Simulation summary

Compound & Space group & System & Functional & Remark & Result & observed \\
\hline
potassium sodium erbium iodide KNa2ErI6 & C2 & - & r2SCAN+rVV10 & 4f moments left out & net moment 0.0 μB/atom & - \\
Zr8CO3 & C2/m & (20-3) surface & PBEsol & - & work function 3.7 eV & - \\
intermetallic Sc3Ir4Zn & P4/mmm & (110)-oriented surface & LDA & - & surface energy 2.2 J/m2 & - \\
KCu2NbS4 & Ama2 & - & r2SCANh & - & volume 24 Å³/atom & - \\
niobium aluminum carbide Nb4AlC2 & Cmcm & - & r2SCAN+rVV10 & - & energy of formation -0.6 eV/atom & - \\
La3CuSn2 & Pnma & - & r2SCAN+rVV10 & - & bulk modulus 57 GPa & - \\
TiCd & P4/nmm & - & PBEsol & - & volume 18 Å³/atom & volume = 18.88 Å³/atom (diffraction) \\
rock-salt RbBr & Fm-3m & (110) surface & r2SCAN & - & surface energy 0.2 J/m2 & - \\